DFT results

Crystal, Symmetry, Case, lab value, Theory, Result
CaV2O6 (calcium metavanadate), C2/m, "Mo-for-vanadium substitution, 16.7% Mo", -, r²SCAN, calculated widest gap near the Fermi level 2.798 eV; calculated gap between filled and empty levels 0.038 eV
InGa2Al2N5, R3m, -, -, B3LYP, calculated widest gap near the Fermi level 2.639 eV; calculated gap between filled and empty levels 2.639 eV
SnGeO4, I4_1md, -, -, r²SCAN, calculated widest gap near the Fermi level 1.368 eV; calculated gap between filled and empty levels 1.368 eV
K2BrCl, P4/mmm, -, -, HSE06@PBE, calculated widest gap near the Fermi level 5.651 eV; calculated gap between filled and empty levels 5.651 eV
ZrHfSi2O8, I-4m2, -, -, HSE, calculated widest gap near the Fermi level 6.632 eV; calculated gap between filled and empty levels 6.632 eV
MgGeO3 (magnesium metagermanate), C2/m, "neutral O vacancy (next to 3 Ge and 1 Mg), 30-atom cell", "undoped MgGeO3 (Pbca): optical gap = 5.68 eV (polycrystal, 295 K, diffuse reflectance)", HSE06@PBE, calculated widest gap near the Fermi level 3.961 eV; calculated gap between filled and empty levels 3.961 eV
NbTa3O10, Pm, "neutral O vacancy (site 8 of 10), 28-atom cell", -, DFT-LDA, calculated widest gap near the Fermi level 1.553 eV; calculated gap between filled and empty levels 0.161 eV
CdO, F-43m, "Mg substituting for Cd, 1 in 16", undoped CdO (phase not stated): optical gap = 2.1 eV (table mostly from optical gaps), HSE, calculated widest gap near the Fermi level 1.182 eV; calculated gap between filled and empty levels 1.182 eV
GaInN2, Cm, -, "In0.5Ga0.5N (alloy, wurtzite, P63mc): band gap = 1.75 eV (film, 295 K, optical absorption)", r²SCAN+D3(BJ)-ATM, calculated widest gap near the Fermi level 0.830 eV; calculated gap between filled and empty levels 0.830 eV
MgCdZn2O4, Amm2, -, -, HSE06@PBE, calculated widest gap near the Fermi level 2.275 eV; calculated gap between filled and empty levels 2.275 eV
Zn2CdTe3, P3m1, -, -, HSE03, calculated widest gap near the Fermi level 1.496 eV; calculated gap between filled and empty levels 1.496 eV
Hf2TiVO8, P1, "neutral O vacancy (next to 2 Hf and 1 V), 36-atom cell", -, r²SCAN+D3(BJ), calculated widest gap near the Fermi level 1.932 eV; calculated gap between filled and empty levels 0.452 eV
SnHfO4, Cmmm, -, -, r²SCAN, calculated widest gap near the Fermi level 2.726 eV; calculated gap between filled and empty levels 2.726 eV
cubic calcium fluoride, -, "neutral Ca vacancy, 24-atom cell", undoped CaF2 (Fm-3m): band gap = 11.8 eV (indirect), PBE+D2, calculated widest gap near the Fermi level 7.282 eV; calculated gap between filled and empty levels 0.000 eV
Hf3S4Se2, -, "neutral antisite S on the Se sublattice (site 1 of 2) in a sheet, 27-atom cell", -, HSE, calculated widest gap near the Fermi level 1.834 eV; calculated gap between filled and empty levels 1.834 eV
perovskite barium stannate, -, "Al-for-Sn substitution, 1 in 8", "undoped BaSnO3 (cubic perovskite, Pm-3m): band gap = 2.95 eV (single crystal, optical transmission)", GGA-PBE, calculated widest gap near the Fermi level 0.788 eV; calculated gap between filled and empty levels 0.000 eV
Sn4S7Se, Pm, -, -, HSE, calculated widest gap near the Fermi level 1.528 eV; calculated gap between filled and empty levels 1.528 eV
zincblende zinc sulphide, F-43m, -, "band gap = 3.68 eV (zincblende, 300 K)", PBE0, calculated widest gap near the Fermi level 4.268 eV; calculated gap between filled and empty levels 4.268 eV
Zn2SiO4 (zinc silicate), I-42d, "neutral Zn vacancy, 28-atom cell", "undoped Zn2SiO4 (willemite, R-3): band gap = 5.4 eV", WC, calculated widest gap near the Fermi level 3.012 eV; calculated gap between filled and empty levels 0.000 eV
GaInO3, Cm, "neutral O vacancy (site 2 of 6), 30-atom cell", "undoped GaInO3 (β-Ga2O3 type, C2/m): band gap = 3.3 eV (approximate)", r²SCAN, calculated widest gap near the Fermi level 2.381 eV; calculated gap between filled and empty levels 2.381 eV
TiZrHfGeO8, I-4, "neutral H interstitial, 24-atom cell", -, HSE, calculated widest gap near the Fermi level 3.598 eV; calculated gap between filled and empty levels 0.240 eV; net spin moment of the cell 0.999 μB; largest spin moment on one atom 0.823 μB
ZrS2, P21/c, "neutral Cu interstitial, 24-atom cell", undoped ZrS2 (phase not stated): band gap = 1.7 eV (bulk), GGA-PBE, calculated widest gap near the Fermi level 0.630 eV; calculated gap between filled and empty levels 0.000 eV
SnHfS4, P-3m1, -, -, PBE0, calculated widest gap near the Fermi level 2.429 eV; calculated gap between filled and empty levels 2.429 eV
Ge7Si, P3m1, -, -, B3LYP, calculated widest gap near the Fermi level 1.204 eV; calculated gap between filled and empty levels 1.204 eV
beta-CdH2O2, -, "Sb-for-Cd substitution, 1 in 9", "CdH2O2 (P-3m1): band gap = 4.45 eV (nanostructure, 40 nm, optical absorption)", r²SCAN+rVV10, calculated widest gap near the Fermi level 1.722 eV; calculated gap between filled and empty levels 0.000 eV
ZnMgSi2N4, Pc, -, -, HSE06@PBE, calculated widest gap near the Fermi level 4.769 eV; calculated gap between filled and empty levels 4.769 eV
Sn2Ge2SSe3, Pm, -, -, rVV10, calculated widest gap near the Fermi level 0.740 eV; calculated gap between filled and empty levels 0.740 eV
Mg2SSe, R-3m, -, -, r²SCAN, calculated widest gap near the Fermi level 2.576 eV; calculated gap between filled and empty levels 2.576 eV
TiZrHf2O8, I-42m, -, -, HSEsol, calculated widest gap near the Fermi level 5.016 eV; calculated gap between filled and empty levels 5.016 eV
TaLaBa2O6, R-3, "N-for-O substitution, 16.7% N", -, RPBE, calculated widest gap near the Fermi level 2.037 eV; calculated gap between filled and empty levels 0.024 eV
SnPbSTe, R3m, "Bi-for-Te substitution, 1 in 7", -, r²SCAN, calculated widest gap near the Fermi level 0.372 eV; calculated gap between filled and empty levels 0.000 eV
Ge2SSe, Pm, -, "Ge2SSe (alloy, Pnma): band gap = 1.28 eV (optical absorption)", rVV10, calculated widest gap near the Fermi level 1.064 eV; calculated gap between filled and empty levels 1.064 eV